Formula; Space group; System; Functional; Remark; Result; lab value
olivine-type Mg2SiS4; Pnma; -; a hybrid's calculation of manganese's light (HSE06 ΔSCF on r2SCAN+U's structure, scaled to measurement); -; photon energy of Mn(II) emission 1.79 eV; -
Zn36SiSe35; P31m; -; r2SCAN; -; magnetic moment 0.00 μB per atom; -
Bi₃O₄F; I23; -; r2SCAN; -; formation energy -1.53 eV/atom; -
MgSO₄ (magnesium sulfate); Cmcm; -; r2SCAN0; -; volume per atom 10.8 Å³/atom; volume = 10.96 Å³/atom (4 K, diffraction)
ordered CaMg₀.₅Hg₁.₅O₃; P6₃/mcm; -; r2SCAN; -; "Wulff-shape surface energy Σγ_hkl A_hkl/ΣA_hkl 0.70 J/m2; Wulff shape flatness 1; degree of elongation of the equilibrium particle shape 3; Wadell sphericity of the Wulff polyhedron 0.81; E_form (5 nm NP) -1.726 eV/atom"; -
Ag15InAl16Se24S8; P1; temperature: 300, carriers: electrons, doping: 19; r2SCAN; -; "n-type power factor anisotropy at 300 K (AMSET, best-axis peak over worst-axis value at the same doping) 1.2; maximum figure of merit zT under electron doping at 300 K using an assumed lattice thermal conductivity 0.15; electron deformation potential 4.8 eV; electronic contribution to the dielectric constant as entered in AMSET 6.1; zero-frequency dielectric constant ε(0) given to AMSET 9.0"; -
KZnGaP₂ (potassium zinc gallium phosphide); I4̄m2; -; r2SCAN; -; magnetic moment 0.00 μB per atom; -
Ti₃C₂O₂; R3̄m; -; r2SCAN; -; formation energy -1.88 eV/atom; -
Ca-Ir-Ga compound Ca₂IrGa₃; P6₃/mmc; -; r2SCAN; -; volume per atom 18.8 Å³/atom; -
BiGa(BO₃)₂; R3̄c; -; r2SCAN; -; "density 6.19 g/cm^3; decomposition energy ΔE_d (compound minus competing phases) 20 meV atom⁻¹; cohesion energy 5.61 eV/atom"; -
Li₃Pt(OH)S₂; Immm; -; HSE06; -; computed E_g 2.30 eV; -
thorite (thorium silicate); -; -; r2SCAN; -; formation energy -3.63 eV/atom; formation enthalpy = -2144 kJ/mol (powder, 298 K, oxide melt solution calorimetry)
NaMgScMoO₆; C2; element: O; r2SCAN; -; formation energy of a surface O vacancy 4.20 eV; -
Ta-W-In compound Ta₃W₂In; P4/nmm; -; r2SCAN; -; formation energy 0.00 eV/atom; -
YCu2ScTeSe3; P63mc; -; HSE06; -; magnetic moment 0.00 μB per atom; -
Pb₂Mn₃O₈ (lead manganese oxide); C2/m; -; r2SCAN+U; -; "largest atomic magnetic moment 2.64 μB; μ_0M_s 0.60 T; min(E_non-FM) − E_FM 1 meV per magnetic atom"; -
LiAl2PN4; Pmn21; -; r2SCAN+rVV10; -; magnetic moment 0.00 μB per atom; -
Rh₂Cu₂Zn₂Ge (rhodium copper zinc germanide); I4/mmm; -; r2SCAN+rVV10; -; "shear modulus μ 68 GPa; elastic modulus (E) 181 GPa"; -
PdW18S35; P3m1; (10-12) surface; r2SCAN+rVV10; may be polar; surface energy per unit area 1.05 J/m2; -
CuGePS; Pca2₁; -; r2SCAN; -; "shear modulus μ 47 GPa; elastic modulus (E) 118 GPa"; -
Sc8RuPd5CuAu; P4/nmm; -; r2SCAN; -; "shear modulus μ 44 GPa; elastic modulus (E) 118 GPa"; -
Li-Co-Ga compound LiCoGa₂; Fm3̄m; (110) facet; r2SCAN+rVV10; -; vacuum work function 3.55 eV; -
CuHgAlTe3; C222; (201) surface; r2SCAN+rVV10; -; surface energy per unit area 0.45 J/m2; -
BaFeO2; P4/mmm; -; r2SCAN+U; -; "shear modulus μ 60 GPa; elastic modulus (E) 151 GPa"; -
Bi₁₂CdO₂₀ (bismuth cadmium oxide); I23; -; r2SCAN; -; volume per atom 15.9 Å³/atom; -
LaSbO₃; Pnma; -; PBE0; -; computed E_g 4.08 eV; -
Zr-Nb-Ga compound ZrNbGa₄; C2/m; -; r2SCAN; -; "shear modulus μ 71 GPa; elastic modulus (E) 179 GPa"; -
K₂PtTe₃ (potassium platinum telluride); C2/m; (131) facet; r2SCAN+rVV10; -; surface energy per unit area 0.32 J/m2; -
Cu2SiSe3; P1; (1-11) surface; r2SCAN; -; surface energy per unit area 0.40 J/m2; -
strontium carbide-II; C2/c; -; r2SCAN; -; magnetic moment 0.00 μB per atom; -
GaTi₂₁O₁₁ (gallium titanium oxide); R3m; -; r2SCAN; -; bulk elastic modulus 194 GPa; -
SrAs₂O₆; P3̄1m; ion: Mn2+, site: Sr; a hybrid's calculation of manganese's light (HSE06 ΔSCF on r2SCAN+U's structure, scaled to measurement); -; photon energy of Mn(II) emission 2.61 eV; -